DFT results

LiCuSc2Se4 (P21/m) / DFT (r2SCAN) / calculated E_gap 1.2 eV
thallium niobium oxide (TlNbO3) (P1) / hybrid DFT (HSE06) / calculated E_gap 1.8 eV
indium gallium nitride (InGaN2) (P-4m2) / hybrid DFT (HSE06) / calculated E_gap 0.9 eV [lab value: In0.5Ga0.5N (alloy, wurtzite, P63mc): band gap = 1.75 eV (film, 295 K, optical absorption)]
Hf2CuBeAl2 (C2/m) / DFT (r2SCAN) / calculated E_gap 0.0 eV